Computed values

According to LDA, GeSi2O6 (C222, #21) (-2% uniaxial deformation along [001]) has an E(ε) − E(0) of 1.391 meV per atom and a uniaxial tensile stress (negative in compression) of -1.444 GPa. According to r2SCAN, ZrCdCu2Se4 (I-42m, #121) has a ΔHf of -0.75 eV/atom. According to r2SCAN, GdCl3 (P63/m) (-1% uniaxial strain along [0001]) has a largest on-site spin moment of 6.766 Bohr magnetons. According to GFN1-xTB (tight binding), AlB7N8 (Cmm2) (remark: doubtful) has an electron effective mass m* of 1.20 m0. According to LDA, cesium magnesium bromide (P6_3/mmc, #194) has a mean atomic volume of 30.2 Å3/atom. At the PET-OMAD-S (machine-learned potential) level, β′-AgZn (Pm-3m) shows a mean atomic volume of 15.1 Å3/atom. When it is measured, the volume is 15.72 Å³/atom (diffraction). At the PBE level, NbInBa4O8 (C2/m, #12) (remark: doubtful) shows a harmonic mean of the directional hole effective masses of 1.863 m0. At the PBEsol level, divanadium carbide (P-3m1, #164) shows an electronic DOS in a window of about ±0.2 eV centered on the Fermi energy of 0.525 states/eV per atom and an avg. Fermi velocity vF of 1.978 10⁵ m/s. According to SevenNet-l3i5 (machine-learned potential), ilmenite lithium niobate has a mean atomic volume of 11.7 Å3/atom. In the lab, it shows a volume of 11.26 Å³/atom (diffraction). At the revPBE level, ordered WTaS0.5Se3.5 (P3m1, #156) (remark: doubtful: it includes the strain energy of another functional's geometry) shows a ΔHf of -0.63 eV/atom. At the PBEsol level, PdPtCoMn (Pmmm, #47) (in the MnCoPtNi lattice) shows an avg. Fermi velocity vF of 2.805 10⁵ m/s and a largest on-site spin moment of 2.834 Bohr magnetons. At the HSE06@PBE level, a free-standing 2D crystal of Ga3Se2S (biaxial in-plane strain ε = +3%) shows a calculated bandgap of 2.07 eV. At the optB86b-vdW level, BiMnMg (F-43m, #216) shows an electronic DOS in a window of about ±0.2 eV centered on the Fermi energy of 0.889 states/eV per atom, an avg. Fermi velocity vF of 2.421 10⁵ m/s, a spin polarization ratio near the Fermi energy of -77.68 % and a largest on-site spin moment of 3.458 Bohr magnetons. According to PBE+D3(BJ), ordered In0.5Ga0.5Se0.5Te0.5 (P-6m2, #187) (+1% (0001) biaxial strain, out-of-plane dimension fixed) has an E(ε) − E(0) of 1.258 meV per atom and a ⟨σ∥⟩ (tension positive) of 0.808 GPa. At the PBEsol level, NbTaY3La3O14 (P1, #1) ((001) biaxial strain, ε = -1.6%) shows a mean atomic volume of 13.4 Å3/atom. At the WC level, a free-standing 2D crystal of ordered PbS0.5Se0.5 (biaxial in-plane strain ε = -1.5%) (remark: doubtful) shows a valence band maximum below the vacuum level of 4.21 eV. According to optB88-vdW, YNaAsBr (P4/mmm, #123) ((001) biaxial strain, ε = -1%) (remark: without LO-TO splitting) has an ω_max(Γ) of 203 cm^-1. According to SevenNet-l3i5 (machine-learned potential), SnGe3Se4 (Cm) has a mean atomic volume of 25.1 Å3/atom. At the PET-MAD-S 1.6+D3(BJ) (machine-learned potential) level, SnGeO4 (Cmmm) (remark: without LO-TO splitting) shows an ω_max(Γ) of 811 cm^-1. According to PBEsol, Na2Zn2CSe (P4mm) (+1.5% uniaxial strain along [110]) has a mean atomic volume of 17.6 Å3/atom. According to HSE06@PBE, Au4O3S3 (C2, #5) ((001) biaxial strain, ε = +3%) has a calculated bandgap of 1.05 eV. At the PET-OMAD-S (machine-learned potential) level, Cu2YBaO5 (P4/mmm, #123) ((001) biaxial strain, ε = -2.25%) shows a mean atomic volume of 11.9 Å3/atom. According to SevenNet-0+D3(BJ) (machine-learned potential), Bi2GaAlO6 (P-6m2) has a ΔHf of -1.80 eV/atom. At the r²SCAN+rVV10 level, theta-CuAl2 (remark: doubtful: it includes the strain energy of another functional's geometry) shows a ΔHf of -0.15 eV/atom. Experimentally, it has a formation enthalpy of -40.2 kJ/mol (θ).